DFT results

SmPd₂Ga₂ [I4/mmm], uniaxially strained by -2.4% along [100]
functional: r²SCAN
remark: doubtful: the cells may be in different spin or electronic states, so their differences needn't come from the stated change
net spin moment: 1.22 Bohr magnetons per atom

TaWS₂Se₂ [P6̄m2]
functional: r2SCAN+rVV10
electronic DOS in a window of about ±0.2 eV centered on the Fermi energy: 0.415 states/eV per atom

Li₅PS₄Cl₂ [Amm2], uniaxially strained by +1.5% along [010]
functional: r²SCAN
harmonic average of the effective mass of holes over crystal directions: 1.517 m0

Al2PAs [P3m1], +3% uniaxial strain along [0001], other dimensions held
functional: HSE06@PBE
calculated minimum direct band gap: 2.909 eV

YSc₂N₃ [P3̄m1]
functional: MS2
remark: doubtful: it includes the strain energy of another functional's geometry
formation energy per atom: -1.95 eV atom⁻¹

ferroelectric LiNbO3 [R3c], -0.5% uniaxial strain along [11-20]
functional: PET-OMAD-S (machine-learned potential)
mean atomic volume: 10.5 A^3/atom
measured: unstrained LiNbO3 (R3c): volume = 10.63 Å³/atom (293 K, diffraction)

TiMoRu₂ [P4/mmm], uniaxially strained by +3% along [001]
functional: PBE
calculated VBM–CBM gap: 0.00 eV

Ca4Bi2PN [Amm2]
functional: r2SCAN+SOC
electronic DOS in a window of about ±0.2 eV centered on the Fermi energy: 0.211 states/eV per atom

gray As [R-3m]
functional: PBE
softest optical mode frequency at q = 0 (negative if unstable): 178.9 cm^-1

CdZn₂O₃ [Cm]
functional: PBE
length of lattice vector a: 12.49 Å
lattice parameter b: 3.378 Å
unit-cell parameter c: 8.051 Å
ρ: 5.868 g/cm³
average nearest-neighbour interatomic distance: 2.030 Å
β angle of the conventional unit cell: 104.0 deg

Cs2ClBr [C2/m], -0.8% biaxial strain in the (001) plane
functional: PBE
length of lattice vector a: 16.82 Å
lattice parameter b: 5.071 Å
unit-cell parameter c: 8.939 Å
ρ: 3.375 g/cm³
average nearest-neighbour interatomic distance: 3.574 Å
smallest first-neighbour distance of bromine: 3.632 Å

Ga₂NAs [P3m1]
functional: PBE+D3(BJ)
electronic DOS in a window of about ±0.2 eV centered on the Fermi energy: 0.131 states/eV per atom

SnGeBi2Te5 [R3m]
functional: r2SCAN+rVV10
calculated minimum direct band gap: 0.147 eV

SnTi3Se8 [P-4]
functional: LDA
electron effective mass m*: 0.44 m0

wurtzite cuprous chloride [P6₃mc], uniaxially strained by +1.6% along [11̄00]
functional: PBE
electron effective mass m*: 0.22 m0
measured: unstrained CuCl (phase not stated): electron mass = 0.43 m_e (derived from exciton-electron collision model and exciton reduced mass 0.39, H-band luminescence shift)

SiGe2N4 [I-42d], -1.5% biaxial strain in the (001) plane
functional: PBEsol
mean atomic volume: 10.6 A^3/atom

Pd₃Ni₃Mn₂N₂ [P4mm], uniaxially strained by -0.8% along [001]
functional: PBE
average transverse strain: 0.258 %

MoIrO₆ [P4/mmm], at p = 20 GPa
functional: optB88-vdW
D(EF): 0.313 states/eV per atom

In8SeSTe6 [Cmm2]
functional: PET-OMat-S (machine-learned potential)
remark: without LO-TO splitting
highest phonon wavenumber at q = 0 (without LO–TO splitting): 280 cm^-1

HfMo2VO8 [P-4m2]
functional: PBEsol
net spin moment: 0.09 Bohr magnetons per atom

ordered Ga₀.₄Al₀.₆P [R3m]
functional: r²SCAN
electron effective mass m*: 0.35 m0

CrI₂ (chromium diiodide) [P2₁], uniaxially strained by -3% along [100]
functional: TPSS
remark: doubtful
harmonic average of the effective mass of holes over crystal directions: 1.949 m0

CuInSSe [R3m]
functional: PBEsol
length of lattice vector a: 3.745 Å
unit-cell parameter c: 18.14 Å
ρ: 6.545 g/cm³
average nearest-neighbour interatomic distance: 2.577 Å

ordered La₄N₂S₁.₅Se₁.₅ [Pm]
functional: revPBE
remark: doubtful: it includes the strain energy of another functional's geometry
formation energy per atom: -1.88 eV atom⁻¹

HfSn₃O₈ [C222], (001) biaxial strain, ε = -1.5%
functional: PBEsol
strain energy: 3.598 meV/atom
mean in-plane normal stress in the tension-positive convention: -2.620 GPa

CdHgBr4 [P-4m2]
functional: vdW-DF
electron effective mass m*: 0.36 m0

wurtzite zinc telluride [P6₃mc]
functional: PBE
K0: 43 GPa
measured: ZnTe (zincblende, F-43m): bulk modulus = 51 GPa

ordered Sn₀.₂₅Ge₀.₁₂₅Si₀.₆₂₅ [Pm], (100) biaxial strain, ε = +1.5%
functional: r²SCAN
length of lattice vector a: 7.006 Å
lattice parameter b: 4.123 Å
unit-cell parameter c: 7.171 Å
ρ: 3.842 g/cm³
average nearest-neighbour interatomic distance: 2.446 Å
smallest first-neighbour distance of silicon: 2.378 Å

ordered In₀.₅Al₀.₅P₀.₅Sb₀.₅ [Pmm2], uniaxially strained by -2% along [001]
functional: PBEsol
softest optical mode frequency at q = 0 (negative if unstable): 60.96 cm^-1

ScMo₂Cr [P2/m]
functional: PBEsol
electronic DOS in a window of about ±0.2 eV centered on the Fermi energy: 1.066 states/eV per atom
average Fermi velocity: 3.516 10⁵ m/s

GeSb2Se2Te2, sheet
functional: LDA
remark: doubtful
ionization energy: 5.33 eV

HfSiC₂ [P6₃mc]
functional: PBEsol
ρ: 7.375 g/cm³
average nearest-neighbour interatomic distance: 1.945 Å
length of lattice vector a: 3.345 Å
Hf-site bond length averaged over the 4 nearest neighbours: 2.112 Å